Calculated properties

In experiments on unstrained Ba2ZrTiO6 (alloy, Pm-3m), the band gap is 3.3 eV (diffuse reflectance). We ran HSE06 hybrid DFT on Ba2ZrTiO6 in P4/mmm (-0.8% uniaxial strain along [001]) and found that its theoretical bandgap energy is 3.66 eV.
We ran rSCAN on rhombohedral C₇Si₆Ti in R3m, No. 160 (-0.75% uniaxial strain along [0001]) and found that its electron effective mass m* is 0.95 m_e.
When trigonal N₂NbV in P3m1, No. 156 is calculated with DFT (PBE), the average volume per atom is 12.0 Å^3/atom.
We ran DFT-LDA on cubic perovskite AlO₃Y and found that its elastic modulus C44 is 160.8 GPa.
We ran DFT (PBE) on ZrTiSi4 in F222 (+1.2% uniaxial strain along [100]) and found that its theoretical bandgap energy is 0.00 eV.
We ran PET-MAD-S 1.6 (machine-learned potential) on CaGa2As2 in R-3m and found that its formation energy from the elements is -0.77 eV per atom.
When a freestanding sheet of S₄Se₂Sn₃ is calculated with HSE06 hybrid DFT, the ionization potential (IP) is 6.71 eV.
When trigonal AsGa₂P in P3m1, No. 156 is calculated with DFT-LDA, the K0 is 82 GPa.
When monoclinic ClCu₄I₃ in Cm, No. 8 (at 0.5 GPa) is calculated with DFT (PBEsol), the theoretical minimum direct energy gap is 0.777 eV.
We ran HSE06 hybrid DFT on monoclinic O₉Pb₃SnTi₂ in Cm, No. 8 (+4.5% shear strain between [001] and [010]) and found that its theoretical minimum direct energy gap is 3.765 eV.
When Ge3S2Se in P-3m1 is calculated with DFT (PBE), the elastic modulus C44 is 59.42 GPa, the ν (Hill average) is 0.197, the polycrystalline P-wave velocity is 5.079 km s⁻¹, the speed of sound (shear waves, polycrystal) is 3.122 km s⁻¹ and the θD from elastic constants is 368.7 K.
We ran DFT (PBE) on monoclinic Ir₂PdRuSi₈ in P2/m, No. 10 (at 2.5 GPa) and found that its DOS near EF (about ±0.4 eV) is 0.353 states/eV per atom.